DFT results

CsYbI3(001) surface (#62), 8.3-Å-thick slab by HSEsol (remark: 4f levels left out) -> computed E_gap 4.72 eV
Nb5V(010) surface (#12), 13.6-Å-thick slab by optB88-vdW (remark: doubtful: it includes the strain energy of another functional's geometry) -> specific surface energy 2.11 J m-2
ordered PbS0.5Se0.5 (#141) by HSE -> computed smallest valence-to-conduction band gap at the same k-point 0.798 eV; vs experiment: PbS0.5Se0.5 (alloy, Fm-3m): band gap = 0.33 eV (300 K)
CaGe2O5 (P-1), Br substituting for O (site 1 of 5), 1 in 20 by WC -> computed maximum gap around the Fermi energy 1.994 eV, computed ε(lowest unoccupied) − ε(highest occupied) 0.000 eV
Ca3Ir2Zn3 (#63) by LDA -> near-Fermi-level density of states (DOS, window half-width ≈ 0.4 eV) 0.395 states/eV per atom
Te (tellurium) (#221), (001) slab, 16.2-Å-thick slab by r²SCAN -> average nearest-neighbor distance 3.143 Å, geometric slab thickness excluding atomic radii 12.59 Å, shortest interatomic distance 3.140 Å
CdGa2SiAs4 (#121) by r²SCAN -> C33 104.5 GPa, C44 53.49 GPa, Hill-averaged Poisson ratio 0.256, vL (polycrystal) 4.925 km/s, transverse wave speed cT in a polycrystalline solid 2.822 km/s, elastic Debye temperature θD 326.4 K
FrRbMnF5 (#47), Ge_{Mn} defect, 1 in every 4 substituted by HSE (remark: doubtful) -> substitution energy 0.98 eV